LaTeSe2O (P4/nmm), ε_biax = +0.75% in the (001) plane; r2SCAN meta-GGA; calculated E_gap: 0.0 eV
YCu4Ga (Cmmm); DFT (PBEsol); calculated E_gap: 0.0 eV
Hf3Te2Se (R32); optPBE-vdW; calculated E_gap: 0.0 eV
TiGeO4 (I-4); optB88-vdW; calculated E_gap: 4.3 eV
Ca2LaPt2PdGa3 (Amm2), at p = 3 GPa; HSE12; calculated E_gap: 0.0 eV
Ba5Mg (C2/m); HISS; calculated E_gap: 0.0 eV
Pb3As2O8 (C2/m), at the lattice parameters of Pb3P2O8; DFT-LDA; calculated E_gap: 3.1 eV
BaZrO3 (I4/mcm), under +6.75% shear between [110] and [001]; DD-PBE0; calculated E_gap: 4.7 eV [expt.: unstrained BaZrO3 (cubic perovskite, Pm-3m): band gap = 4.74 eV (UV-visible transmittance)]
Cs2ThI6 (Fm-3m); DD-RSH-CAM; calculated E_gap: 5.1 eV
C34H28N4 (C2/m), at 6 GPa; DFT-LDA; calculated E_gap: 0.7 eV
rutile TaO2 (P42/mnm); LAK; calculated E_gap: 0.0 eV [expt.: TaO2 (P42/mnm): band gap = 0.3 eV (film, spectroscopic ellipsometry)]
Cd3SSe2 (P3m1); GW (G0W0 from r²SCAN); calculated E_gap: 1.5 eV
HfZrTi2Pd4Cu4In4 (I-42m), on the lattice of HfZrTi2Pd4Cu4Al4; r2SCAN meta-GGA; calculated E_gap: 0.0 eV
CoSnNi6 (P4/mmm); DFT (PBEsol); calculated E_gap: 0.0 eV
ordered CdS0.25Te0.75 (R3m), at the lattice parameters of Hg4STe3; DFT (PBEsol); calculated E_gap: 0.2 eV
FePTe (P21/c); HSEsol; calculated E_gap: 1.9 eV